the Sn$_2$Co$_4$ScGe$_4$(001) surface [I$\bar{4}$2m] (12.4 Å thick film) was studied in HSEsol, where its work function equals 4.8 eV.
A substitutional Br impurity at the Te site (Br$_\text{Te}$) in Ti$_5$Te$_4$ [I4/m] (1 of 12 replaced) was studied in r2SCAN+rVV10 (remark: doubtful: it includes the strain energy of another functional's geometry), where its substitution energy equals 0.3 eV.
VGeSb [P4/nmm] was studied in hybrid DFT (HSE06), where its density of states within about 0.2 eV of the Fermi level equals 0.159 states/eV per atom.
Al$_5$Ni$_2$CoRu$_2$ [P4mm] was studied in rev-vdW-DF2, where its density of states within about 0.2 eV of the Fermi level equals 0.394 states/eV per atom.
S substituting for Te in hexagonal GaTe [P63/mmc] (1 in 16) was studied in HSE06+D3(BJ), where its calculated widest gap near the Fermi level equals 0.853 eV and its calculated gap between filled and empty levels equals 0.853 eV. Measurements on GaTe (P63/mmc) find a smallest direct gap of 1.45 eV (film, optical transmission).
Within r2SCAN+D3(BJ), CdClI [P2$_1$/m] is found to have a formation energy of -1.2 eV per atom.
the ordered PbS$_{0.5}$Se$_{0.5}$(100) surface [P4/nmm] (13.0 Å thick film) was studied in r2SCAN+SOC, where its electron affinity equals 3.9 eV.
ordered YOBr$_{0.5}$I$_{0.5}$ [P4mm] was studied in r2SCAN+D3(BJ), where its electron effective mass equals 1.75 electron masses.
Within r2SCAN+rVV10, a neutral P-on-vanadium antisite (P$_\text{V}$) (site 2 of 2) in VPO$_4$F [P$\bar{1}$] (28-atom supercell) is found to have a net spin moment of the cell of 4 μB and a largest spin moment on one atom of 1.194 μB.
the Sc$_2$Fe$_2$CSn$_2$(010) surface [C2/m] (8.4 Å thick film) was studied in PET-OMat-S (machine-learned potential), where its surface energy equals 1.4 J/m².
Within DFT-LDA, a substitutional As impurity at the Sn site (As$_\text{Sn}$) (next to 2 Ge, 1 Si and 1 Sn) in ordered Sn$_{0.375}$Ge$_{0.375}$Si$_{0.25}$ [Pm] (1 of 12 replaced) is found to have a density of states within about 0.4 eV of the Fermi level of 0.159 states/eV per atom.
YKSiS$_4$ [P2$_1$] was studied in DFT (PBEsol), where its formation energy equals -1.5 eV per atom.
Within DFT (r2SCAN), the (010) surface of La$_2$S$_3$ (dilanthanum trisulfide) [C2/m] (18.9 Å thick film) is found to have an electron affinity of 2.6 eV.
Within r2SCAN+rVV10, the AuLaO$_3$(100) surface [P2$_1$/m] (15.3 Å thick film) is found to have an electron affinity of 2.4 eV.
Within DFT (r2SCAN), a neutral Sn monovacancy (V$_\text{Sn}$) (4-fold site) in ordered BaMg$_2$Sn$_{1.5}$Ge$_{0.5}$ [P$\bar{4}$m2] (30-atom supercell) is found to have a density of states within about 0.4 eV of the Fermi level of 0.260 states/eV per atom.
the SnIn$_3$(111) surface [Pm$\bar{3}$m] (5.4 Å thick film) was studied in hybrid DFT (HSE06) (remark: doubtful), where its work function equals 4.1 eV.
A neutral Pt vacancy (next to 2 Ag, 8 Pt and 2 Zr) in ZrPt6Ag [P4/mmm] (32-atom cell) was studied in DFT-LDA, where its density of states within about 0.4 eV of the Fermi level equals 0.774 states/eV per atom.
Within r2SCAN+SOC, the (110) surface of La2PdAl2 [C2/m] (8.4 Å film) (remark: doubtful: it includes the strain energy of another functional's geometry) is found to have a surface energy of 1.1 J/m².
Within HSEsol, a nanosheet of Sn$_3$TaS$_6$Se$_2$ (remark: doubtful) is found to have a work function of 5.5 eV.
Within r2SCAN+rVV10, V substituting for Cr in CoCrO4 [C2/c] (1 in 6) is found to have a net spin moment of the cell of 19 μB.
Within BEEF-vdW, the Pd$_2$PtFe$_3$(110) surface [Pmmm] (4.3 Å thick film) (remark: doubtful) is found to have a spin polarisation near the Fermi level of -66.44 %.
Within DFT (r2SCAN), Ni$_3$CuSr$_4$Ge$_2$Si$_2$ [Fmm2] is found to have a density of states within about 0.4 eV of the Fermi level of 0.622 states/eV per atom.
TaAg5Pt3 [Imm2] was studied in DFT (PBEsol), where its density equals 14.97 g/cm³, its mean distance to the nearest neighbour equals 2.731 Å, its lattice constant a equals 3.991 Å, its lattice constant b equals 8.544 Å, its lattice constant c equals 8.494 Å and its mean distance from Pt to its 12 nearest neighbours equals 2.837 Å.
Within hybrid DFT (HSE06), Bi$_2$Ge$_3$O$_9$ [P6$_3$/m] is found to have a calculated widest gap near the Fermi level of 4.487 eV and a calculated gap between filled and empty levels of 4.487 eV.